Calculated properties

At the HSE level, PdCrTiO₆ (P4₂nm) shows a theoretical least direct gap of 1.95 eV and a theoretical band gap with spin-orbit coupling of 1.94 eV.
According to HSE, CaMgSn₂O₆ (P4/mmm) has a theoretical least direct gap of 4.34 eV.
At the HSE level, NaLiV2O6 (C2/c) shows a theoretical least direct gap of 4.75 eV.
At the HSE level, alpha-BaHf(PO₄)₂ shows a theoretical least direct gap of 6.96 eV.
At the r2SCANh level, MgO (Fm-3m) shows a theoretical least direct gap of 6.64 eV, a density of 3.63 g/cm³ and an energy above competing phases of -1589 meV/atom. As measured, it has a band gap of 7.7 eV (approximate) and a density of 3.58 g/cm³ (Irtran 5).
At the HSE level, CeHfF₇ (P2₁) shows a theoretical least direct gap of 4.79 eV.
At the HSE level, cesium dihydrogen arsenate (Fdd2) shows a theoretical least direct gap of 6.14 eV.
According to HSE, KI (Fm-3m) has a theoretical least direct gap of 5.03 eV. As measured, KI (Fm-3m) has a band gap of 6.3 eV (rocksalt, 80 K, direct, Γ15(3/2)-Γ1 interband threshold, optical absorption).
According to HSE, Ca₂MoO₅ (P1) has a theoretical least direct gap of 3.54 eV, a density of 3.69 g/cm³ and an energy above competing phases of 70 meV/atom.
At the HSE level, Li₂C₆H₄O₈S₂·4H₂O (P1̄) shows a theoretical least direct gap of 4.37 eV.
According to HSE, α-GaO(OH) (Pnma) has a theoretical least direct gap of 5.47 eV. Experiment gives GaO(OH) (Pnma) a band gap of 4.9 eV (nanostructure, UV-vis absorption).
At the HSE level, Ba₈Mn₈O₂₁ (Pm) shows a theoretical least direct gap of 2.68 eV, a theoretical band gap with spin-orbit coupling of 2.67 eV, a density of 5.95 g/cm³ and an energy above competing phases of 0 meV/atom.
At the HSE level, BaSi₇P₁₀ (P1) shows a theoretical least direct gap of 1.49 eV.
At the HSE level, As₂Te₂Se (P2₁/c) shows a theoretical least direct gap of 1.80 eV.
According to HSE, Ca₅B₄SeO₁₄ (P4/mnc) has a theoretical least direct gap of 4.44 eV.
At the HSE level, delafossite YCuO₂ (R3̄m) shows a theoretical least direct gap of 4.02 eV.
According to HSE, CsCuO₂ (Cmcm) has a theoretical least direct gap of 3.29 eV.
At the HSE level, SrCd₂P₂ (P3̄m1) shows a theoretical least direct gap of 1.48 eV and a theoretical band gap with spin-orbit coupling of 1.46 eV. When it is measured, the band gap is 1.29 eV (a direct gap, at 298 K, by photoluminescence, on a powder).
According to HSE, SnP₂S₆ (R3) has a theoretical least direct gap of 2.37 eV.
At the HSE level, Ca₂CrNbO₆ (P2₁/c) shows a theoretical least direct gap of 3.77 eV.
According to HSE, CF-type monocalcium aluminate has a theoretical least direct gap of 6.76 eV.
According to HSE, ordered Ga₀.₅Al₀.₅N (P3m1) has a theoretical least direct gap of 4.21 eV and a theoretical band gap with spin-orbit coupling of 4.20 eV.
According to HSE, CaTeF₆ (Fm3̄m) has a theoretical least direct gap of 5.75 eV.
According to HSE, (NH₄)₂(H₃PO₄)(SO₄) (Pc) has a theoretical least direct gap of 7.34 eV.